Calculated properties

monoclinic Co₂NiB₂ [#12] | r²SCAN | maximum atomic magnetic moment μ_max: 1.10 μ_B | μ_0M_s: 0.00 T | magnitude of the spin polarisation of the Fermi-level density of states: 0.00 % | ferromagnetic stabilization energy relative to the lowest competing magnetic order: -11.8 meV per magnetic atom
MgSnN2 [Pna21] | HSE | calculated energy band gap: 2.27 eV [measured: MgSnN2 (alloy, Fm-3m): band gap = 2.3 eV]